Formula, Symmetry, Case, Method, Remark, Result, experiment
Ta2WIr, Fm-3m, -, DFT-r2SCAN, doubtful, density of states within about 0.2 eV of the Fermi level 0.618 states/eV per atom; mean Fermi velocity 4.665 10⁵ m/s, -
KAlO2, Pna2_1, -, DFT-r2SCAN, without LO-TO splitting, highest zone-center phonon 915 cm-1, -
Zn2As3Br, C2/c, -, DFT (LDA), -, lowest optical phonon at the zone centre (negative if imaginary) 45.38 cm⁻¹, -
Ti3Cu2, I4/mmm, -, DFT-r2SCAN, doubtful, Drude plasma energy (along c) 2.989 eV, -
Rh2PtCu3, Pm, -, DFT-r2SCAN, -, lattice constant a 3.755 Å; lattice constant b 3.814 Å; lattice constant c 5.760 Å; density 12.59 g/cm³; mean distance to the nearest neighbour 2.575 Å; mean distance from Pt to its 12 nearest neighbours 2.660 Å, -
MgCd3S2Te2, Pm, -, PET-OMAD-S (machine-learned potential), without LO-TO splitting, highest zone-center phonon 337 cm-1, -
Sc3CoIn2, P4/mmm, "(110) biaxial strain, ε = -1.2%", DFT-PBEsol, -, magnetic moment 0.06 μB/atom, -
C54 TiGe2, Fddd, "(001) biaxial strain, ε = -0.5%", HSE03, -, "density of states within about 0.2 eV of the Fermi level 0.301 states/eV per atom; energy relative to the unstrained cell 0.500 meV/atom; mean in-plane stress, positive in tension -1.035 GPa", -
ZrTe, P4/nmm, "under biaxial strain of +2.4% in the (001) plane, other dimensions fixed", vdW-DF3-opt1, -, "energy relative to the unstrained cell 18.21 meV/atom; mean in-plane stress, positive in tension 4.870 GPa", -
HfAuAl, F-43m, -, WC, doubtful, hole mass (harmonic mean over directions) 1.094 m_e, -
Bi4SeTe5, C2/m, -, PET-OMat-S (machine-learned potential), -, shear modulus (Hill average) 12.49 GPa; Young's modulus (Hill average) 30.96 GPa; Poisson's ratio (Hill average) 0.239; longitudinal speed of sound in a polycrystal 2.275 km/s; transverse speed of sound in a polycrystal 1.331 km/s; elastic Debye temperature 132.4 K, -
spinel MgV2O4, Fd-3m, "uniaxial strain ∥ [001]: +1.6%, transverse dimensions constant", rev-vdW-DF2+U, not the ground state, density of states within about 0.4 eV of the Fermi level 0.468 states/eV per atom; spin polarisation near the Fermi level 100 %; largest spin moment on one atom 1.899 μB, "MgV2O4 (Fd-3m): ordered moment = 0.47 μB (for V, the component along c, at a low temperature, by neutron diffraction, on a single crystal)"
Zn5S2Te3, I-4m2, -, HISS, -, computed band gap 2.54 eV, -
NiSe, R-3m, -, PBEsol+DMFT, -, largest lasting moment of a d shell in the paramagnet 0.099 μB; largest instantaneous moment of a d shell 1.070 μB; mass enhancement of the quasiparticles 1.346, -
Cr3WSb8, P422, -, optPBE-vdW, -, density of states within about 0.4 eV of the Fermi level 0.651 states/eV per atom; spin polarisation near the Fermi level 29.94 %; largest spin moment on one atom 2.992 μB, -
YPO2F2, P-4m2, -, SevenNet-0 (machine-learned potential), without LO-TO splitting, highest zone-center phonon 526 cm-1, -
In3AlSbPAs2, Cm, -, DFT-PBEsol, -, shear modulus (Hill average) 27.66 GPa; Young's modulus (Hill average) 71.37 GPa; Poisson's ratio (Hill average) 0.290; Vickers hardness (empirical estimate) 4.176 GPa; longitudinal speed of sound in a polycrystal 4.287 km/s; transverse speed of sound in a polycrystal 2.331 km/s, -
Ta4Ga2CN, P-3m1, in the unit cell of Ta4Al2CN, DFT-r2SCAN, -, mean distance to the nearest neighbour 2.348 Å; mean distance from the Ga site to its 12 nearest neighbours 2.919 Å, -
Mg2Ga2S2Se3, P-3m1, -, DFT (LDA), -, computed band gap 0.58 eV, -
MgAl2Te4, P-42m, -, PET-OMat-S (machine-learned potential), -, lowest optical phonon at the zone centre (negative if imaginary) 60.67 cm⁻¹; mean lattice thermal conductivity at 300 K 6.356 W/(m K); lattice thermal conductivity across the c axis at 300 K 7.385 W/(m K); lattice thermal conductivity along the c axis at 300 K 4.298 W/(m K); mean lattice thermal conductivity at 300 K with a single isotope of each element 6.596 W/(m K), -
Rb2WOCl5, I4mm, +0.75% uniaxial strain along [001], DFT-r2SCAN, -, lattice constant a 6.966 Å; lattice constant c 10.07 Å; density 3.725 g/cm³; mean distance to the nearest neighbour 2.499 Å; shortest distance from O to its first shell of neighbours 1.705 Å; longest distance from O to its first shell of neighbours 1.705 Å, -
Zn6GeO8, Fm-3m, -, DFT-PBEsol, -, volume 10.2 Å³/atom, -
Li2CuP, F-43m, -, PET-OMat-S (machine-learned potential), -, lowest optical phonon at the zone centre (negative if imaginary) 159.5 cm⁻¹; mean lattice thermal conductivity at 300 K 1.633 W/(m K); mean lattice thermal conductivity at 300 K with a single isotope of each element 1.645 W/(m K), -
Ga4B2As3Sb3, P3m1, "(0001) biaxial strain, ε = +0.5%", DFT-HSE06, -, computed band gap 0.00 eV, -
Sc3Co6ZnIn2, C2/m, -, HISS+SOC, -, volume 14.1 Å³/atom, -
Sr3PbSe4, P4/mmm, "(001) biaxial strain, ε = +0.5%", WC, -, computed band gap 1.26 eV, -
Li2MgZnAs2, P-4m2, -, DFT-r2SCAN, -, hole mass (harmonic mean over directions) 0.242 m_e, -
MgZnSn2As4, I-4, -, HSE12s+SOC, -, computed band gap 0.91 eV, -
La2AgC, R-3m, in the unit cell of Y2AgC, DFT-PBEsol, -, "density of states within about 0.2 eV of the Fermi level 0.651 states/eV per atom; mean Fermi velocity 3.416 10⁵ m/s; Drude plasma energy (mean over directions) 3.589 eV; Drude plasma energy (in the basal plane) 4.109 eV; Drude plasma energy (along c) 2.209 eV; resistivity times mean free path, ρλ (mean over directions) 16.15 10⁻¹⁶ Ω m²", -
YZnGa, P6_3mc, -, DFT-HSE06, -, volume 20.2 Å³/atom, -
VWN, Imma, -, PET-MAD-S 1.6 (machine-learned potential), -, volume 11.2 Å³/atom, -
CaOs2Al3, P4/mmm, -, HISS, -, elastic constant C33 140.0 GPa; elastic constant C44 90.43 GPa; Poisson's ratio (Hill average) 0.211; longitudinal speed of sound in a polycrystal 5.328 km/s; transverse speed of sound in a polycrystal 3.226 km/s; elastic Debye temperature 417.9 K, -